Computed values

Crystal  Symmetry  Case  Functional  Remark  Electron effective mass [mₑ]  measured
PbF2  Fm-3m  -  PBE  -  0.69  -
Ge1 Hf1 Ni1  No. 216  ε_biax = -3.6% in the (001) plane, all other strains zero  PBE  doubtful  0.65  -
wurtzite AlN  P63mc  -  BLYP  -  0.31  -
cubic K3Bi  Fm-3m  at 1 GPa  LDA (VWN)  doubtful: the gap is so narrow that the bands may be inverted  0.05  -
antifluorite potassium telluride  -  uniaxially strained by +2% along [001], zero transverse strain  WC  -  0.29  -
wurtzite zinc oxide  -  (0001) plane strained biaxially by -1%  AM05  -  0.15  unstrained ZnO (P63mc): electron mass = 0.3 m_e
ordered Ga0.5Al0.5P  No. 115  ε_biax = +3.6% in the (110) plane, all other strains zero  LDA  doubtful  0.34  -
lucabindiite (KAs4O6Cl)  -  -  r2SCAN  doubtful  0.40  -
zinc-blende ZnTe  -  at 1 GPa  GLLB-SC  -  0.11  ZnTe (cubic, F-43m) at ambient pressure: electron mass = 0.122 m_e
ordered In0.5Al0.5P  No. 115  in the unit cell of GaAlP2  PBE  -  0.34  -
tetragonal CsAuI3 perovskite  No. 139  -  revPBE+D3(BJ)  -  0.15  -
cubic boron arsenide  No. 216  (001) plane strained biaxially by -3%  PBE+D3(BJ)  -  0.29  -
CaCd2As2  P-3m1  on the lattice of CaZn2As2  PBEsol  -  0.07  -
Ba1 Br1 F1  No. 129  in the unit cell of BaFCl  r2SCAN  -  0.49  -
NaCl-type strontium sulfide  -  -  PBE+D3(BJ)  -  0.42  -
As1 Br1 Sr2  No. 166  -  LDA  -  0.21  -
C2 Si1 Zr1  No. 160  under uniaxial strain of +1.5% in the [0001] direction  mBJ  -  0.54  -
c-boron nitride  -  -  PBEsol  -  0.38  -
zinc-blende beryllium telluride  -  -  mBJ  -  0.41  -
thallium bismuth sulfide  No. 166  -  GLLB-SC  -  0.20  -
antifluorite rubidium sulfide  No. 225  uniaxially strained by +2.25% along [001], zero transverse strain  rSCAN  -  0.35  -
ordered In0.5Sc0.5N  No. 115  -  revPBE  -  0.27  -
Mg2ZnO3  I4/mmm  +2.25% biaxial strain in the (001) plane, other dimensions held  PBEsol  -  0.28  -
c-boron phosphide  -  at 2 GPa  PBE  -  0.31  BP (zincblende, F-43m) at ambient pressure: electron mass = 0.67 m_e (300 K)
zinc-blende AlP  F-43m  +2.4% uniaxial strain along [001], other dimensions held  LDA  -  0.32  -
ordered K0.25Na0.75MgSb  No. 107  -  PBEsol  doubtful  0.57  -
ordered Sc0.5Al0.5N  No. 115  -  PBEsol  -  0.62  -
Al1 Ga1 O3  No. 160  (0001) plane strained biaxially by -0.5%  r²SCAN+D3(BJ)  -  0.34  -
Al1 Ca1 H1 Si1  No. 156  (0001) plane strained biaxially by -3%  GLLB-SC  -  0.34  -
β-lithium nitride  -  -  PBEsol  -  0.33  -
2H-tin disulfide  -  (0001) plane strained biaxially by -0.5%  LDA  -  0.33  -
zinc silicon nitride  No. 160  (0001) plane strained biaxially by +0.75%  LDA  -  0.23  -